PBEsol gives CuFeHf2 (Fm-3m) a cell volume per atom of 15.6 Å3/atom.

PET-OMAD-S (machine-learned potential) predicts that ScInW2N6 (Pm) has a cell volume per atom of 14.0 Å3/atom.

r2SCAN predicts that Cu3Au-type Cu3Pt (under uniaxial strain of +3% in the [110] direction) has a cell volume per atom of 12.6 Å3/atom.

TM gives Pd3Si2 (R-3m) (+2.4% biaxial strain in the (0001) plane) a cell volume per atom of 14.4 Å3/atom.

PBEsol predicts that WZrSi (P-62m) has a cell volume per atom of 16.4 Å3/atom.

r²SCAN+D3(BJ) gives Re3S3SeTe2 (Cm) a cell volume per atom of 21.0 Å3/atom.

rVV10 predicts that Ga2Te4S (C2/m) has a cell volume per atom of 30.6 Å3/atom.

SCAN predicts that niobium gallium carbide (R-3m) has a cell volume per atom of 14.6 Å3/atom.

r2SCAN predicts that HgZn3S2Te2 (P3m1) has a cell volume per atom of 25.5 Å3/atom.

r2SCAN predicts that Mg2Sc2Zr (I4/mmm) has a cell volume per atom of 23.5 Å3/atom.

PBEsol predicts that BeCu2GeSeS3 (Cm) has a cell volume per atom of 17.5 Å3/atom.

r²SCAN+D3(BJ) predicts that Zn3Cd4S6Se (R3m) has a cell volume per atom of 22.9 Å3/atom.

PET-OMat-S (machine-learned potential) gives AlY (Cmcm) a cell volume per atom of 24.7 Å3/atom.

PBEsol gives In2S2Te (Cc) a cell volume per atom of 29.6 Å3/atom.

LDA gives Cr2Ti3 (R-3m) a cell volume per atom of 13.6 Å3/atom.

r²SCAN+rVV10 gives TaTe2 (R3m) a cell volume per atom of 27.3 Å3/atom. When TaTe2 (C2/m) is measured, the volume is 26.32 Å³/atom (diffraction).

r2SCAN gives GaGeP (P3m1) a cell volume per atom of 21.1 Å3/atom.

HSE06 predicts that WNi4 (I4/m) (+2.4% uniaxial strain along [110]) has a cell volume per atom of 11.4 Å3/atom. Experiment gives unstrained WNi4 (I4/m) a volume of 11.67 Å³/atom (diffraction).

r²SCAN+SOC gives FeSi-type AlPt a cell volume per atom of 14.5 Å3/atom.

r2SCAN predicts that ordered GeAs0.5P0.5 (I41md) has a cell volume per atom of 19.1 Å3/atom.

r2SCAN predicts that CuSr2 (I4/mmm) has a cell volume per atom of 35.1 Å3/atom.

HSE06 predicts that RbH2SI (Pmma) has a cell volume per atom of 34.2 Å3/atom.

OFR2 gives Ca2CoNiN2 (Pmmm) a cell volume per atom of 14.4 Å3/atom.

HSEsol predicts that Cu2ScInO2Te2 (P4mm) has a cell volume per atom of 17.1 Å3/atom.

optB86b-vdW predicts that Be5CdS5Se (P3m1) has a cell volume per atom of 16.5 Å3/atom.

PBEsol gives GaAlTa8Ge2 (P422) (+2.4% (001) biaxial strain) a cell volume per atom of 17.1 Å3/atom.

r2SCAN predicts that YLuO3 (P21/m) has a cell volume per atom of 16.1 Å3/atom.

PBEsol predicts that In3Hg2CdSb3S3 (Cm) has a cell volume per atom of 30.1 Å3/atom.

optB88-vdW gives stannite-type ZnCu2SiTe4 a cell volume per atom of 28.0 Å3/atom.

PET-OMat-S (machine-learned potential) gives AlTa8 (I4/mmm) a cell volume per atom of 18.0 Å3/atom.

LAK predicts that Co3Ge (Pm-3m) has a cell volume per atom of 12.6 Å3/atom.

TM predicts that Ta2O5 (Pmmn) (-3% biaxial strain in the (001) plane) has a cell volume per atom of 13.5 Å3/atom. As measured, unstrained Ta2O5 (Pmmm) has a volume of 12.73 Å³/atom (diffraction).